{"compound": "rock-salt HfN", "space_group": "Fm-3m", "system": "ε_[111] = -1.2%, uniaxial", "method": "HISS+SOC", "theoretical band gap [eV]": 0.00, "experiment": "unstrained HfN (Fm-3m): band gap = 0 eV (a metal, no gap)"}
{"compound": "Ba6ZrO8", "space_group": "Fm-3m", "method": "PET-MAD-S 1.6+D3(BJ) (machine-learned potential)", "volume [Å³/atom]": 20.6}
{"compound": "In2Ga2N3As", "space_group": "Pmm2", "method": "LDA", "volume [Å³/atom]": 15.6}
{"compound": "Cu3GeN", "space_group": "Pm-3m", "method": "N12", "energy of formation [eV/atom]": 0.40}
{"compound": "SnAu2InSb2", "space_group": "P-4m2", "method": "HSE06", "theoretical band gap [eV]": 0.00}
{"compound": "Y2GaTe", "space_group": "R-3m", "system": "on the lattice of La2GaTe", "method": "PBEsol", "resistivity from phonons at 300 K (in the basal plane) [μΩ cm]": 47.57, "resistivity from phonons at 300 K (along c) [μΩ cm]": 135.0, "electron-phonon coupling constant λ": 0.405, "electrons' mean free path at 300 K [nm]": 4.818}
{"compound": "MgZnO2", "space_group": "R-3m", "system": "+5.4% shear strain between [0001] and [11-20]", "method": "mBEEF", "energy relative to the unstrained cell [meV/atom]": 7.349, "shear stress [GPa]": 4.244}
{"compound": "MgYCuP2", "space_group": "P3m1", "method": "HSE06", "remark": "doubtful: it includes the strain energy of another functional's geometry", "energy of formation [eV/atom]": -1.07}
{"compound": "Ge5SSeTe3", "space_group": "Cm", "method": "HSE06", "energy of formation [eV/atom]": -0.09}
{"compound": "BeCd2HgTe4", "space_group": "I-42m", "method": "LDA", "bulk modulus [GPa]": 50}
{"compound": "SrGa2O4", "space_group": "Pnma", "system": "in the unit cell of SrAl2O4", "method": "HSE06", "theoretical band gap [eV]": 5.59, "experiment": "unstrained SrGa2O4 (phase not stated): optical gap = 4.7 eV (optical absorption)"}
{"compound": "ZrTaNb2Ge2", "space_group": "P4mm", "method": "r2SCAN+rVV10", "density of states within about 0.4 eV of the Fermi level [states/eV per atom]": 0.383}
{"compound": "MgAu2Al", "space_group": "P4/mmm", "method": "r2SCAN+SOC", "density of states within about 0.2 eV of the Fermi level [states/eV per atom]": 0.248, "mean Fermi velocity [10⁵ m/s]": 12.21}
{"compound": "CdSiS3", "space_group": "R-3", "method": "r2SCAN+D3(BJ)-ATM", "lowest optical phonon at the zone centre (negative if imaginary) [cm⁻¹]": 57.76, "mean electronic relative permittivity": 7.664, "long-wavelength refractive index (mean over directions)": 2.768}
{"compound": "Hf2TiInC", "space_group": "P4/mmm", "method": "HSE06", "energy of formation [eV/atom]": -0.57}
{"compound": "Ga2AlPSb2", "space_group": "P3m1", "system": "-1.5% uniaxial strain along [1-100]", "method": "PET-OMat-S (machine-learned potential)", "energy relative to the unstrained cell [meV/atom]": 1.461, "uniaxial stress, positive in tension [GPa]": -1.165}
{"compound": "PtCu3", "space_group": "Pm-3m", "system": "at 3 GPa", "method": "r2SCAN", "volume [Å³/atom]": 12.3}
{"compound": "Mo2GaC MAX phase", "space_group": "P63/mmc", "system": "+2% biaxial strain in the (0001) plane, other dimensions held", "method": "LDA (VWN)", "density of states within about 0.2 eV of the Fermi level [states/eV per atom]": 0.610}
{"compound": "BaSrCd4N4", "space_group": "C2/m", "method": "r2SCAN", "energy of formation [eV/atom]": -0.08}
{"compound": "Ba2OTe", "space_group": "P4/nmm", "system": "shear strain of +4.5% between the [001] and [100] directions", "method": "HSE06", "theoretical band gap [eV]": 2.63, "experiment": "Ba2OTe (P4/nmm): optical gap = 2.93 eV (for light polarised perpendicular to c, at an unstated temperature, by optical absorption, on a thin flake of a single crystal)"}
{"compound": "ScLi2Sb", "space_group": "P4/mmm", "method": "OFR2", "energy of formation [eV/atom]": -0.58}
{"compound": "In2SnPb", "space_group": "I-4m2", "system": "ε_[010] = -1%, uniaxial", "method": "SOGGA", "density of states within about 0.2 eV of the Fermi level [states/eV per atom]": 0.529, "energy relative to the unstrained cell [meV/atom]": 0.117, "uniaxial stress, positive in tension [GPa]": -0.236}
{"compound": "BaSrNb4O12", "space_group": "P2/m", "method": "MACE-MPA-0 (machine-learned potential)", "volume [Å³/atom]": 14.2}
{"compound": "ordered Rb0.5Cs0.5O3", "space_group": "Cmmm", "method": "LDA", "density of states within about 0.2 eV of the Fermi level [states/eV per atom]": 1.473}
{"compound": "PbO", "space_group": "Imm2", "system": "+0.8% equibiaxial strain in (001)", "method": "TPSS", "theoretical band gap [eV]": 1.10, "experiment": "unstrained PbO (α-PbO litharge, tetragonal, P4/nmm): band gap = 1.92 eV"}
{"compound": "La2Pd2PBiO2", "space_group": "P4mm", "method": "r2SCAN", "elastic constant C33 [GPa]": 78.40, "elastic constant C44 [GPa]": 31.07, "Poisson's ratio (Hill average)": 0.319, "longitudinal speed of sound in a polycrystal [km/s]": 3.890, "transverse speed of sound in a polycrystal [km/s]": 2.005, "elastic Debye temperature [K]": 247.1}
{"compound": "KInH2", "space_group": "Cmcm", "method": "PBEsol0", "shear modulus (Hill average) [GPa]": 10.47, "Young's modulus (Hill average) [GPa]": 26.07, "highest zone-centre vibration of the computed cell [cm⁻¹]": 1532, "Poisson's ratio (Hill average)": 0.245, "longitudinal speed of sound in a polycrystal [km/s]": 3.172, "transverse speed of sound in a polycrystal [km/s]": 1.843}
{"compound": "IBr3", "space_group": "P-1", "method": "LDA", "volume [Å³/atom]": 30.9}
{"compound": "ordered Mo0.5W0.5O3", "space_group": "P4/n", "method": "AM05", "energy of formation [eV/atom]": -2.15}
{"compound": "Na2ZnSnS4", "space_group": "I-42m", "method": "PBEsol", "mean electron mass [m_e]": 0.25}
{"compound": "AlB2N3", "space_group": "Imm2", "system": "at a pressure of 4 GPa", "method": "r2SCAN", "remark": "without LO-TO splitting", "top optical phonon [cm-1]": 969}
{"compound": "SrPb3S4", "space_group": "R-3m", "system": "ε_[1-100] = -0.5%, uniaxial", "method": "PET-OMAD-S (machine-learned potential)", "energy relative to the unstrained cell [meV/atom]": 0.098, "uniaxial stress, positive in tension [GPa]": -0.246}